{"compound": "corundum-type Ga2O3", "system": "-0.75% uniaxial deformation along [1-100]", "method": "GFN1-xTB (tight binding)", "volume [Å³/atom]": 10, "lab value": "unstrained Ga2O3 (C2/m): volume = 10.44 Å³/atom (273 K, diffraction)"}
{"compound": "L12 Zn3Ti", "method": "PBE", "volume [Å³/atom]": 15, "lab value": "volume = 15.20 Å³/atom (diffraction)"}
{"compound": "Nb3Hf3C4", "space_group": "P3m1", "method": "MACE-MPA-0 (machine-learned potential)", "volume [Å³/atom]": 14}
{"compound": "CoPt2CrO4", "space_group": "P-1", "method": "PET-OMat-S (machine-learned potential)", "volume [Å³/atom]": 11}
{"compound": "WNbSSe3", "space_group": "P3m1", "method": "r2SCAN+D3(BJ)", "volume [Å³/atom]": 21}
{"compound": "cubic NbSrO3", "method": "LDA", "volume [Å³/atom]": 13, "lab value": "NbSrO3 (Pnma): volume = 13.07 Å³/atom (diffraction)"}
{"compound": "Sn3TiS5Se3", "space_group": "Pm", "method": "PBE+D3(BJ)", "volume [Å³/atom]": 23}
{"compound": "simple cubic Sb", "method": "WC", "volume [Å³/atom]": 29, "lab value": "volume = 31.55 Å³/atom (diffraction)"}
{"compound": "Co6MoW", "space_group": "P-6m2", "method": "PBE", "volume [Å³/atom]": 12}
{"compound": "HFeO2", "space_group": "P-1", "system": "at 6 GPa", "method": "PBEsol", "volume [Å³/atom]": 8, "lab value": "HFeO2 (Cmc21) at ambient pressure: volume = 9.31 Å³/atom (diffraction)"}
{"compound": "Ag5FCl4", "space_group": "I4/mmm", "method": "GFN1-xTB (tight binding)", "volume [Å³/atom]": 22}
{"compound": "Al3As2Sb", "space_group": "P3m1", "method": "PBEsol", "volume [Å³/atom]": 25}
{"compound": "MoWO5", "space_group": "I4mm", "method": "PBE", "volume [Å³/atom]": 18}
{"compound": "Nb3Si", "space_group": "I-4", "method": "PBE", "volume [Å³/atom]": 17, "lab value": "Nb3Si (Pm-3m): volume = 18.79 Å³/atom (diffraction)"}
{"compound": "Nb3SnPb2O9", "space_group": "P-3m1", "system": "+1% uniaxial deformation along [11-20]", "method": "PET-OMAD-S (machine-learned potential)", "volume [Å³/atom]": 13}
{"compound": "Al2Ti5C3 MAX phase", "system": "+1% (10-10) biaxial strain", "method": "PBEsol", "volume [Å³/atom]": 13}